Simulation summary

According to rSCAN, Ir3Ru3MoTi in P4mm has a calculated energy gap of 0.00 eV.

At the HSE06@PBE level, NbAlSr2O6 in P4/mmm shows a calculated energy gap of 2.51 eV.

At the DFT (PBEsol) level, CrNaO2 in C2/m (-3% biaxial strain in the (001) plane) shows a calculated energy gap of 1.23 eV.

According to DFT (PBE), Sn4S5Se3 in Cm (-0.8% uniaxial strain along [100]) has a calculated energy gap of 0.57 eV. Experiment gives unstrained SnS1.25Se0.75 (alloy, P-3m1) an optical gap of 1.71 eV (300 K, piezoreflectance).

According to HSE06 hybrid DFT, 2H-InAs (-4.5% biaxial strain in the (0001) plane, other dimensions held) has a calculated energy gap of 0.27 eV. In the lab, InAs (wurtzite, P63mc) shows a band gap of 0.48 eV (nanostructure, 10 K, polarized photocurrent spectroscopy).

According to LAK, Zr2SnCaO6 in P4/mmm (at 4 GPa) has a calculated energy gap of 3.30 eV.

According to PW91, příbramite (CuSbSe2) in Pnma (-3% biaxial strain in the (010) plane, other dimensions held) has a calculated energy gap of 0.41 eV. Measurements on unstrained CuSbSe2 (Pnma) find an optical gap of 1.05 eV.

At the WC level, ScBiAu2O4 in P-3m1 (+1.5% biaxial strain in the (0001) plane) shows a calculated energy gap of 1.01 eV.

According to mBJ, Zn2MgSe3 in P3m1 (at 2 GPa) has a calculated energy gap of 2.97 eV.

At the HSE06@PBE level, YLa5O9 in P3m1 shows a calculated energy gap of 5.78 eV.

At the HSE06@PBE level, BiSbTe3 in P3m1 (+1.5% uniaxial strain along [11-20]) shows a calculated energy gap of 0.46 eV.

According to HSE06@PBE, alpha-Si3N4 in P31c (+0.8% biaxial strain in the (11-20) plane) has a calculated energy gap of 6.11 eV. When unstrained Si3N4 (P31c) is measured, the optical gap is 5.6 eV (powder, diffuse reflectance edge).